A sheet of CuInP2Se6 (-2% uniaxial strain along a shortest lattice vector) was studied in PBEsol (remark: doubtful: the cell may not be fully relaxed), where its effective mass of electrons equals 0.17 m_e. As1 Ca3 Cu3 P1 Sb1 in P-6 was studied in PBEsol, where its volume equals 18.9 Å^3/atom. Within r2SCAN+D3(BJ), I3 Sb1 in P6_3 (-3.6% uniaxial strain along [11-20]) is found to have a total energy per atom referenced to zero strain of 2.942 meV per atom and an axial stress under uniaxial loading (tensile positive) of -0.627 GPa. In1 N5 Sc2 Y2 in R3m (-3% biaxial strain in the (11-20) plane) was studied in AM05, where its directionally averaged hole effective mass (harmonic mean) equals 0.594 m_e, its total energy per atom referenced to zero strain equals 29.59 meV per atom and its average in-plane stress (tensile positive) equals -12.88 GPa. Within PBEsol, Ce3 O8 Zr1 in C2/m is found to have a volume of 12.5 Å^3/atom. α-Si3N4 in P31c (-2.4% biaxial strain in the (0001) plane) was studied in r2SCAN+D3(BJ)-ATM, where its total energy per atom referenced to zero strain equals 19.19 meV per atom and its average in-plane stress (tensile positive) equals -12.64 GPa. Mo3 Re1 S8 in Pmm2 (+1.5% uniaxial strain along [100]) was studied in PBE+D3(BJ), where its calculated bandgap equals 0.00 eV. Within r2SCAN, B1 ScN is found to have a heat of formation of -2.20 eV per atom. Experiment gives it a formation enthalpy of -68 kcal/mol (298 K). Al1 N1 in P6_3/mmc (started as NiAs type) was studied in PBE, where its volume equals 8.6 Å^3/atom. Experiment gives Al1 N1 (P63mc) a volume of 10.43 Å³/atom (diffraction). Within PBE, a nanosheet of Ge1 Se1 is found to have an electron affinity χ of 3.36 eV. GeSiO4 in P21 (+0.8% biaxial strain in the (001) plane) was studied in PBEsol, where its calculated bandgap equals 4.13 eV. F1 O2 Ta1 in P4/mmm (-3.6% uniaxial strain along [001]) was studied in HSE06@PBE, where its calculated direct gap E_g,dir equals 4.296 eV. In the lab, unstrained F1 O2 Ta1 (Pm-3m) shows an optical gap of 4.1 eV (powder, diffuse reflectance). Ge1 Pd2 in P6_3/mmc (on the lattice of Pd2Si) was studied in revTPSS, where its density of states within about 0.2 eV of the Fermi energy equals 0.460 states/eV per atom. Al1 In1 O3 in P6_3/mmc (on the lattice of InGaO3) was studied in PBEsol, where its minimum optical phonon frequency ω_min at the Γ point (imaginary modes negative) equals 87.63 1/cm. O8 V3 Zr1 in C2/m was studied in PBEsol, where its minimum first-shell coordination distance d_min of Zr equals 2.063 Å and its maximum first-shell bond length around zirconium equals 2.076 Å. Within PBEsol, B2 C1 Er1 Ni2 in I4/mmm is found to have a heat of formation of -0.52 eV per atom.